Within B2GP-PLYP-D3(BJ)//ωB97X-D3(BJ), the gas-phase dissociative ionization e⁻ + RhCp(CO)(CNMe) → RhCp(CO)⁺ + CNMe + 2 e⁻ (CNMe: methyl isocyanide) (remark: not checked against measurements) is found to have a thermodynamic threshold (T = 0 K) of 9.47 eV.
Within r2SCAN+rVV10, a pseudomorphic Au film on Mo(100) (θ = 2 ML) (remark: the slab's magnetism may be an artefact) is found to have a Φ of 4.91 eV, a minimum interatomic distance between the first monolayer and substrate Mo of 2.85 Å, a q_Bader per atom (first layer) of -0.40 e, a layer-resolved Hirshfeld spin moment per atom of the top layer, absolute value of 0.00 Bohr magnetons and a surface d-band center vs. EF, top layer of -3.52 eV.
Within r2SCAN+rVV10, a 5-layer stack of WSe2 in AbA BcB AbA BcB CaC stacking (sites lettered from the bottom, anions in capitals) (remark: not checked against measurements) is found to have a mean electrostatic potential at the atomic positions in layer 5 referenced to that in layer 4 (bottom layer counted first) of -54.7 mV and a transferred electron density Δn from layer 4 (lower) to layer 5 (upper) of 1.49 ×10¹² cm⁻².
The reaction O-Hf(NEtMe)(OH)2* + H2O → O-Hf(OH)3* + HNEtMe (co-reactant's ligand exchange; following O-H* + Hf(NEtMe)4 → O-Hf(NEtMe)3* + HNEtMe and then O-Hf(NEtMe)3* + H2O → O-Hf(NEtMe)2(OH)* + HNEtMe and then O-Hf(NEtMe)2(OH)* + H2O → O-Hf(NEtMe)(OH)2* + HNEtMe; the grafted Hf is bonded to one O and one OH of the surface) on hydroxylated α-cristobalite SiO2(101) with 4.9 single silanols per nm² (1.63 nm² simulation cell) was studied in HSE06-D3(BJ)//r2SCAN+rVV10 (remark: not checked against measurements), where its precursor-state adsorption energy before reaction (negative = bound) equals -0.62 eV, its energy of reaction between isolated reactants and isolated products equals -0.51 eV, its energy of the adsorbed products relative to the separated reactants, before desorption equals -1.52 eV and its desorption energy of the gas-phase product equals 1.01 eV.
Within r2SCAN, AlN (wurtzite), Zn content 12.5% and Ti content 12.5% of cation sites (zero stress, single Al36Zn6Ti6N48 SQS, monodomain state) (remark: not checked against measurements) is found to have a piezoelectric modulus e33 of 1.67 C/m2, a piezoelectric modulus e31 of -0.57 C/m2, a piezoelectric modulus e15 of -0.23 C/m2 and an effective piezoelectric stress coefficient e31,f of a clamped film of -1.21 C/m2.
LuNiSn in Pnma, #62 (lattice constants ordered as b < a < c) was studied in r2SCAN, where its a equals 6.929 Å, its b lattice parameter equals 4.390 Å and its c equals 7.570 Å. Measurements on LuNiSn (Pnma) find c = 7.601 Å (polycrystal, Debye-Scherrer X-ray diffraction, on the paper's own axes).
the reaction 5 NbF5(g) + 37/4 SiHCl3(g) + 37/4 H2(g) → Nb5Si3(s) + 25/4 SiF4(g) + 111/4 HCl(g) was studied in optB88-vdW//rev-vdW-DF2 (remark: this method missed its lab check, putting depositions too far uphill), where its reaction energy without zero-point or thermal corrections equals 9.73 eV, its reaction free energy ΔG(T = 200 °C, pi = 1 bar for each gas) equals 3.73 eV, its reaction free energy ΔG(T = 300 °C, pi = 1 bar for each gas) equals 2.48 eV and its reaction free energy ΔG(T = 400 °C, pi = 1 bar for each gas) equals 1.24 eV.
An O atom (bonded to 1 Ga and 3 Zn; 3.93 Å from the defect) at interstitial H (charge +1; as a hydroxyl; nearest metals Zn at 2.4 Å, In at 2.6 Å, In at 2.7 Å, Zn at 2.9 Å and Zn at 3.0 Å) in InGaZnO4 (amorphous, quench rate = 3 K/ps) was studied in HSE06 on r2SCAN geometries (remark: such values missed their lab check; a learned potential made the glass), where its C_Q(¹⁷O) equals 1.97 MHz.